Calculated properties

When Fe₃Ge (space group Pm3̄m) (uniaxial strain ε = -0.5% along [110]) is calculated with DFT-PBEsol, the net magnetization is 1.56 μB per atom. As measured, unstrained Fe3Ge (Pm-3m) has a net moment of 1.65 μB/atom (by magnetisation measurements). When Zr₂FePd₃ (space group R3̄m) is calculated with optB86b-vdW, the net magnetization is 0.25 μB per atom. When FeB (space group Pnma) is calculated with DFT-r2SCAN, the net magnetization is 0.89 μB per atom. As measured, FeB (Pnma) has a saturation moment per atom of 0.56 μB (extrapolated to 0 K). When BaCoOSe (space group Cmcm) (-1.2% (001) biaxial strain) is calculated with DFT-PBEsol, the net magnetization is 0.71 μB per atom. We ran optB88-vdW on VPtSe₄ (space group P3̄m1) (with the lattice vectors of SnPtSe₄) and found that its net magnetization is 0.22 μB per atom. We ran DFT-PBE on MnSiSb₂ (space group P3m1) (+3% (0001) biaxial strain) and found that its net magnetization is 0.90 μB per atom. We ran DFT-r2SCAN on KPdNiF₅ (space group Imma) and found that its net magnetization is 0.00 μB per atom. We ran DFT (LDA) on Co₂PdNi₃ (space group P3m1) and found that its net magnetization is 0.92 μB per atom. When Mn₄InAlB₄ (space group Cmmm) (antiferromagnetic order between adjacent (001) planes) is calculated with AM05, the net magnetization is 0.00 μB per atom. We ran PBE+U on Rb₂LiNiF₆ (space group Fm3̄m) and found that its net magnetization is 0.00 μB per atom. We ran PBE+U on CoNi3O4 (space group P2/m) (+0.75% uniaxial strain along [100]) and found that its net magnetization is 0.12 μB per atom. When RbCrGeO₄ (space group P6₃) is calculated with DFT-r2SCAN, the net magnetization is 0.00 μB per atom.